First-principles data

GaSe, nanosheet, +0.75% in-plane biaxial strain
functional: vdW-DF2
remark: without LO-TO splitting
highest phonon wavenumber at q = 0 (without LO–TO splitting): 275 cm⁻¹

WZrS4 in P-6m2
functional: PBE+D3(BJ)
remark: without LO-TO splitting
highest phonon wavenumber at q = 0 (without LO–TO splitting): 407 cm⁻¹

B2 CsBr, under biaxial strain of -2.4% in the (110) plane
functional: DFT-LDA
remark: without LO-TO splitting
highest phonon wavenumber at q = 0 (without LO–TO splitting): 103 cm⁻¹
observed: unstrained CsBr (Pm-3m): highest zone-centre phonon = 76.39 cm⁻¹ (measured phonon dispersion)

MgLu2O4 in I4/mmm
functional: MACE-MPA-0 (machine-learned potential)
remark: without LO-TO splitting
highest phonon wavenumber at q = 0 (without LO–TO splitting): 878 cm⁻¹

ZrSiC2 in P63mc
functional: GGA-PBE
remark: without LO-TO splitting
highest phonon wavenumber at q = 0 (without LO–TO splitting): 809 cm⁻¹

Sn2ZrTiO6 in P4mm
functional: MACE-MPA-0 (machine-learned potential)
remark: without LO-TO splitting
highest phonon wavenumber at q = 0 (without LO–TO splitting): 808 cm⁻¹

Fe2PtNi in Pmm2
functional: EAM (force field)
remark: without LO-TO splitting
highest phonon wavenumber at q = 0 (without LO–TO splitting): 287 cm⁻¹

zinc-blende PbTe
functional: GGA-PBE
remark: without LO-TO splitting
highest phonon wavenumber at q = 0 (without LO–TO splitting): 100 cm⁻¹
observed: PbTe (rocksalt, Fm-3m): highest zone-centre phonon = 31.46 cm⁻¹ (296 K, inelastic neutron scattering)

Ga2AlP2As in Imm2
functional: GGA-PBEsol
remark: without LO-TO splitting
highest phonon wavenumber at q = 0 (without LO–TO splitting): 427 cm⁻¹

Al5InSb6 in P31m, under biaxial strain of +2% in the (0001) plane
functional: DFT-LDA
remark: without LO-TO splitting
highest phonon wavenumber at q = 0 (without LO–TO splitting): 312 cm⁻¹

ordered Mg0.5Zn0.5O in P4/mmm
functional: GGA-PBEsol
remark: without LO-TO splitting
highest phonon wavenumber at q = 0 (without LO–TO splitting): 497 cm⁻¹

AlN in F-43m
functional: GGA-PBE
remark: without LO-TO splitting
highest phonon wavenumber at q = 0 (without LO–TO splitting): 643 cm⁻¹
observed: AlN (F-43m): highest zone-centre phonon = 646 cm⁻¹ (film, infrared spectroscopic ellipsometry)

TiCu in R-3m
functional: GGA-PBEsol
remark: without LO-TO splitting
highest phonon wavenumber at q = 0 (without LO–TO splitting): 249 cm⁻¹

Pb2SnSeTe2 in Cm
functional: MACE-MPA-0 (machine-learned potential)
remark: without LO-TO splitting
highest phonon wavenumber at q = 0 (without LO–TO splitting): 143 cm⁻¹

VNbC2 in P-6m2, -3% biaxial strain in (0001), no Poisson relaxation
functional: GGA-PBEsol
remark: without LO-TO splitting
highest phonon wavenumber at q = 0 (without LO–TO splitting): 715 cm⁻¹

PtAgPb in Imma
functional: EAM (force field)
remark: doubtful: it relaxed to a cell whose proportions differ from the given one's by over 8%; without LO-TO splitting
highest phonon wavenumber at q = 0 (without LO–TO splitting): 178 cm⁻¹

GeSnSTe in P4/mmm
functional: PET-OMat-S (machine-learned potential)
remark: without LO-TO splitting
highest phonon wavenumber at q = 0 (without LO–TO splitting): 110 cm⁻¹

ThSbS in P4/nmm
functional: r2SCAN meta-GGA
remark: without LO-TO splitting
highest phonon wavenumber at q = 0 (without LO–TO splitting): 249 cm⁻¹

Sc2CoRuO6 in C2/m
functional: SevenNet-l3i5 (machine-learned potential)
remark: without LO-TO splitting
highest phonon wavenumber at q = 0 (without LO–TO splitting): 595 cm⁻¹

ScYAl2O6 in P-3m1
functional: SevenNet-0 (machine-learned potential)
remark: without LO-TO splitting
highest phonon wavenumber at q = 0 (without LO–TO splitting): 807 cm⁻¹

ordered Si0.5Ge0.25Sn0.25 in P-4m2, under biaxial strain of +0.5% in the (110) plane
functional: GGA-PBEsol
remark: without LO-TO splitting
highest phonon wavenumber at q = 0 (without LO–TO splitting): 375 cm⁻¹

alpha-Ti
functional: GGA-PBEsol
remark: without LO-TO splitting
highest phonon wavenumber at q = 0 (without LO–TO splitting): 192 cm⁻¹

tetragonal SiS2
functional: DFT-LDA
remark: without LO-TO splitting
highest phonon wavenumber at q = 0 (without LO–TO splitting): 548 cm⁻¹
observed: SiS2 (bulk chain structure of edge-sharing tetrahedra, Ibam): highest zone-centre phonon = 630 cm⁻¹ (Raman)

Sr4RhTaO8 in C2/m
functional: GGA-PBEsol
remark: without LO-TO splitting
highest phonon wavenumber at q = 0 (without LO–TO splitting): 851 cm⁻¹